First-principles data

PET-OMat-S (machine-learned potential) run on B2 MgAg (Pm-3m, No. 221) (remark: without LO-TO splitting) finished: highest zone-center phonon = 194 cm⁻¹
rSCAN run on orthorhombic Ti2HfBa3O9 (Amm2, No. 38) finished: calculated smallest direct gap = 2.902 eV
PBE+D3(BJ) run on trigonal Mo3TiSe4Te4 (P3m1, No. 156), -1% (0001) biaxial strain finished: density of states within about 0.4 eV of the Fermi level = 0.334 states/eV per atom, energy relative to the unstrained cell = 2.556 meV/atom, mean in-plane stress, positive in tension = -1.662 GPa
PBE+U run on monoclinic MnLiOF2 (C2/c, No. 15) finished: magnetic moment = 0.8 μB per atom
PBEsol run on B8 FeO finished: density of states within about 0.2 eV of the Fermi level = 0.810 states/eV per atom, mean Fermi velocity = 1.804 10⁵ m/s, largest spin moment on one atom = 3.301 μB; vs observed: FeO (Fm-3m): ordered moment 4.03 μB (for Fe, for the composition Fe₀.₉₉O, at 8 K, by neutron diffraction, on a powder)
SevenNet-0 (machine-learned potential) run on Zr4CrC2N3 (I4/mmm) finished: bulk modulus = 217 GPa
LDA run on orthorhombic FeCo (Cmmm, No. 65) finished: magnetic moment = 2.1 μB per atom; vs observed: FeCo (CuZn type, Pm-3m): saturation moment per atom 2.35 μB (0 K, ordered state)
r2SCAN+rVV10 run on trigonal TiSTe (P3m1, No. 156) finished: density of states within about 0.2 eV of the Fermi level = 0.426 states/eV per atom
PBE+D3(BJ) run on Cu, 4 GPa finished: calculated band gap = 0.0 eV; vs observed: Cu (Fm-3m) at ambient pressure: band gap 0 eV (a metal, no gap)
PBE+D3(BJ) run on hexagonal AlBAs2 (P-6m2, No. 187) (remark: doubtful) finished: lattice constant c = 27.71 Å
MACE-MPA-0 (machine-learned potential) run on monoclinic ordered Ga0.375Al0.625N (Cm, No. 8), -1.5% (001) biaxial strain finished: energy relative to the unstrained cell = 5.561 meV/atom, mean in-plane stress, positive in tension = -5.430 GPa
LDA run on monoclinic Nb2O5 (P2/m, No. 10) (remark: doubtful: it includes the strain energy of another functional's geometry) finished: energy relative to the I4/mmm structure = -163.3 meV/atom